- ScZn3AlO6 (space group R3m): GW (G0W0 from r2SCAN) calculated smallest valence-to-conduction band gap at the same k-point 4.146 eV
- orthorhombic TaSr2NO3 (space group Immm), biaxially strained by +1.5% in the (001) plane: PET-OMat-S (machine-learned potential) strain energy per atom 5.884 meV per atom, mean in-plane stress σ∥ (positive = tensile) 4.016 GPa
- C50H56F4N4S2 (space group P-1): PBE0 calculated energy gap 1.34 eV
- UV2 (space group Fd-3m): HSE calculated energy gap 0.00 eV
- rhombohedral yttrium scandium oxide (Y3ScO6) (space group R-3): LAK E_f -3.94 eV/atom
- monoclinic FeCo3Pd intermetallic (space group P21/m): MACE-MPA-0 (machine-learned potential) V/N 12.3 A^3/atom
- tetragonal magnesium copper titanium telluride (MgCu2TiTe4) (space group I-4): HSE calculated smallest valence-to-conduction band gap at the same k-point 1.871 eV
- cubic K3SeF (space group Pm-3m): SCAN electron effective mass m* 0.31 mₑ
- triclinic C6H8Cl6Cu2N4 (space group P-1), biaxially strained by -2.4% in the (001) plane: r2SCAN+D3(BJ) (remark: not the ground state) lattice parameter along the a axis 3.718 angstrom, b-axis lattice constant 8.928 angstrom, lattice parameter c 10.85 angstrom, ρ_calc 2.455 g/cm³, average distance from each atom to its closest neighbor 1.427 angstrom, shortest bond length from Cl to its first coordination sphere 2.035 angstrom [observed: C6H8Cl6Cu2N4 (P-1): a = 3.878, b = 9.271, c = 10.716 Å (single crystal, 293 K, single-crystal X-ray diffraction, on the paper's own axes)]
- tetragonal tin silicide (SnSi4) (space group I41/amd): HSE K0 83 GPa
- trigonal V5Mo4 intermetallic (space group P-3m1): HISS V/N 13.9 A^3/atom
- tetragonal barium strontium titanium oxide (Ba2Sr4TiO8) (space group I4/mmm): GGA-PBEsol V/N 17.7 A^3/atom